RbHoSe2 (R-3m): theory against experiment

Volume. Calculations give 29.68 Å³/atom with r²SCAN+rVV10 and 30.82 Å³/atom with PBE. Experiment gives 29.92 Å³/atom (273 K, diffraction).